Calculated properties

Q: What does r²SCAN give for tetragonal Sb₄GaNAs₄ in No. 82?
A: The density is 5.842 g/cm³, the mean distance to the nearest neighbour is 2.349 Å, the lattice constant a is 8.242 Å, the lattice constant c is 7.285 Å and the mean distance from the Sb site to its first shell of neighbours is 2.247 Å.

Q: What does PBEsol give for SnSTe in I212121 (-1% uniaxial strain along [100]) (remark: without LO-TO splitting)?
A: The highest zone-center phonon frequency is 313 cm⁻¹.

Q: What does GFN1-xTB (tight binding) give for rhombohedral NbS₂ in No. 166 ((0001) in-plane biaxial strain of -1.5%)?
A: The volume is 15.6 Å³ per atom.

In experiments on PtB (P63/mmc), the volume is 9.91 Å³/atom (diffraction).
Q: What does PBEsol give for monoclinic PtB in No. 12?
A: The volume is 11.4 Å³ per atom.

Task: estimate the PBEsol result for trigonal PbRaTeO₆ in No. 149.
Answer: shear modulus (Hill average) 31.83 GPa, Young's modulus (Hill average) 84.21 GPa, elastic constant C11 159.6 GPa, elastic constant C12 88.20 GPa and elastic constant C13 45.36 GPa

Q: What does PBEsol give for orthorhombic Be₄SO₃ in No. 38 ((001) in-plane biaxial strain of -2%)?
A: The static dielectric constant is 8.9.

Q: What does PBEsol give for tetragonal Zn₂Pd₂La₄BC in No. 139 (remark: without LO-TO splitting)?
A: The highest zone-center phonon frequency is 803 cm⁻¹.

Q: What does HSEsol give for Y3Sc5O4 in C2?
A: The density of states within about 0.4 eV of the Fermi level is 0.417 states/eV per atom.

Task: estimate the HSE06 result for cubic LiAu₃ in No. 221 (cell parameters taken from Au₃Cu).
Answer: calculated band gap 0.00 eV

Q: What does PET-OMAD-S (machine-learned potential) give for W4AuSnC2 in P-6m2?
A: The volume is 14.2 Å³ per atom.

Task: estimate the PBEsol result for NaAgMgSnS4 in I-4.
Answer: formation energy -0.75 eV per atom

Q: What does vdW-DF2 give for trigonal Mo₂HfO₈ in No. 164 (-3.6% biaxial strain parallel to (0001), zero out-of-plane strain) (remark: without LO-TO splitting)?
A: The highest zone-center phonon frequency is 1008 cm⁻¹.

Task: estimate the rVV10 result for tetragonal In₂AgSbTe₂ in No. 119.
Answer: elastic constant C44 17.68 GPa, Poisson's ratio (Hill average) 0.345, longitudinal speed of sound in a polycrystal 3.165 km/s, transverse speed of sound in a polycrystal 1.540 km/s and elastic Debye temperature 156.2 K

Q: What does EAM (force field) give for monoclinic Au₅Ta in No. 12 (at p = 9 GPa) (remark: doubtful: it relaxed to a cell whose proportions differ from the given one's by over 8%)?
A: The lowest optical phonon at the zone centre (negative if imaginary) is 34.99 cm⁻¹.

Q: What does r²SCAN give for rhombohedral Ga₅PAs₃Sb in No. 160 (+2.25% uniaxial deformation along [112̄0])?
A: The volume is 23.7 Å³ per atom.

Q: What does HSE06 give for orthorhombic ScLuN₂ in No. 65?
A: The volume is 12.4 Å³ per atom.